Calculated properties

crystal	symmetry	system	functional	average volume per atom [Å³/atom]	measured
bcc Nb	-	at 2 GPa	DFT-r2SCAN	17.8	Nb (Im-3m) at ambient pressure: volume = 18.07 Å³/atom (diffraction)
sphalerite-type CdTe	-	+2.4% uniaxial strain along [110]	PBE+D4	34.8	unstrained CdTe (F-43m): volume = 34.01 Å³/atom (diffraction)
zinc-blende InP	F4̄3m, no. 216	+1.5% uniaxial strain along [001]	Vashishta (force field)	25.4	unstrained InP (F-43m): volume = 25.27 Å³/atom (diffraction)
PtPb	P63/mmc	-	DFT-PBEsol	21.9	volume = 21.49 Å³/atom (diffraction)
AuCuIn	F-43m	-	PET-MAD-S 1.6 (machine-learned potential)	20.2	-
TaMoN₂	P6₃/mmc, no. 194	-	DFT-PBEsol	10.2	-
Li₄Br₃Cl	Pm3̄m, no. 221	-	LAK	19.9	-
rock-salt KCl	-	-	DFT-PBEsol	30.5	volume = 31.15 Å³/atom (diffraction)
ScInN₂	R3m, no. 160	-	r2SCAN+rVV10	15.0	-
TlInS₂-III	-	-	PET-OMat-S (machine-learned potential)	24.8	volume = 23.63 Å³/atom (diffraction)
InAl₂PAs₂	I4̄m2, no. 119	-0.75% biaxial strain in the (001) plane	PET-OMat-S (machine-learned potential)	24.2	-
TiTaMo₂	P4mm, no. 99	-	MACE-MPA-0 (machine-learned potential)	16.6	-